Nb, shear strain of +1.8% between the [110] and [001] directions by PBEsol -> calculated band gap 0.0 eV [experiment: unstrained Nb (Im-3m): band gap = 0 eV (a metal, no gap)]
PtCuPS2 [Cmc21] by MS2 -> calculated band gap 0.2 eV
Be4FePb [F-43m] by BEEF-vdW -> average volume per atom 11 Å3/atom
In4AsSb3 [Amm2] by MACE-MPA-0 (machine-learned potential) -> average volume per atom 35 Å3/atom
SrMoS4 [I41/amd], +1.5% biaxial strain in the (001) plane by HSE06 -> electron effective mass m* 0.61 m_e
CuGaSnSe4 [Imma], cell parameters taken from CuAlSnSe4 by r2SCAN -> median energy of optical excitations 3.881 eV
Ti3S4Se2 [P3m1] by vdW-DF2 (remark: doubtful: it includes the strain energy of another functional's geometry) -> E_form -1.2 eV/atom
hexagonal La2O2S [P-3m1], +4.5% (0001) biaxial strain, out-of-plane dimension fixed by r2SCAN (remark: without LO-TO splitting) -> highest phonon wavenumber at q = 0 (without LO–TO splitting) 416 cm⁻¹
In2Ga2P3Sb [Cm], -3% biaxial strain in the (010) plane by PBEsol -> energy relative to the unstrained structure 17.68 meV per atom, mean in-plane stress σ∥ (positive = tensile) -3.768 GPa
SrAuBi [R3m] by TM (remark: doubtful: it includes the strain energy of another functional's geometry) -> E_form -0.6 eV/atom
TiSn2S3Se3 [R3], uniaxial strain ε = +1% along [11-20] by rev-vdW-DF2 -> energy relative to the unstrained structure 0.582 meV per atom, uniaxial tensile stress (negative in compression) 0.827 GPa
GeSi5 [C222], -1.5% biaxial strain in the (001) plane by evGW0@r2SCAN -> calculated band gap 0.9 eV
Ag5Se2Cl [C2/m] by mTASK -> calculated band gap 1.9 eV
CaScMn2Ge2 [P-3m1], magnetic ordering: UUD by PBEsol -> mean nearest-neighbour distance 2.659 Å
CrCo2Ge [P4/mmm], at a pressure of 2 GPa by MS-B86bl -> DOS near EF (about ±0.2 eV) 0.344 states/eV per atom, average band velocity magnitude at EF 3.287 10⁵ m/s, DOS spin polarization near EF 94.53 %, max. atomic spin moment ms 2.166 Bohr magnetons
ordered Cu4Sn0.5Ge0.5 [P422], uniaxial strain ε = +0.5% along [110] by PBEsol+SOC -> DOS near EF (about ±0.2 eV) 0.273 states/eV per atom, energy relative to the unstrained structure 0.127 meV per atom, uniaxial tensile stress (negative in compression) 0.577 GPa
brannerite-type ZnV2O6, uniaxial strain ε = -2% along [001] by HSE06 -> calculated band gap 3.5 eV [experiment: unstrained ZnV2O6 (C2/m): band gap = 2.09 eV (powder, diffuse reflectance)]
K2Cd2STeSe [Cm] by r2SCAN -> average volume per atom 32 Å3/atom
ThBi [P6_3/mmc] by PBEsol -> E_form -0.5 eV/atom
ordered ZnSn0.75Si0.25P2 [C2], ε_biax = +1.2% in the (001) plane by PBEsol (remark: doubtful) -> electron effective mass m* 0.25 m_e
MgBe2Zn2S5 [R3m], R3m-type order, 10% pairs of dissimilar atoms by PBEsol -> relative energy vs. the R3m ordering with 20% heteroatomic pairs -3.566 meV per atom
BaAu2AlSn [P4/nmm] by PBEsol -> DOS near EF (about ±0.2 eV) 0.565 states/eV per atom
ZrV2Se6 [P-31m] by r2SCAN+D3(BJ) -> E_form -1.0 eV/atom
Cu3BrI2 [Imm2] by PET-OMAD-S (machine-learned potential) (remark: without LO-TO splitting) -> highest phonon wavenumber at q = 0 (without LO–TO splitting) 168 cm⁻¹
B3N2P [Fmm2] by SOGGA (remark: doubtful: it includes the strain energy of another functional's geometry) -> E_form -0.5 eV/atom
ordered Mg0.25Cd0.5Zn0.25Te [R3m], ε_biax = -1.5% in the (0001) plane by PBEsol -> electron effective mass m* 0.09 m_e
WCo2Zn [P4/mmm], ε_biax = -0.8% in the (001) plane by HSE06 -> calculated band gap 0.0 eV
Ti3Ni3PtAs4 [Cm] by r2SCAN -> average volume per atom 16 Å3/atom
ordered Al0.25Ga0.75SBr [Cm], cell parameters taken from AlGa3S4I4 by r2SCAN+D3(BJ) -> electron effective mass m* 0.47 m_e
CsLiOsO4 [I-4] by MACE-MPA-0 (machine-learned potential) -> B0 24 GPa
K2YBiS4 [P2/m] by mBJ -> electron effective mass m* 0.52 m_e
Hf4S [Pm-3m] by r2SCAN -> density ρ 11.47 g/cc, mean nearest-neighbour distance 2.579 Å, length of lattice vector a 4.763 Å, avg. NN distance at the S site (6 neighbors) 2.381 Å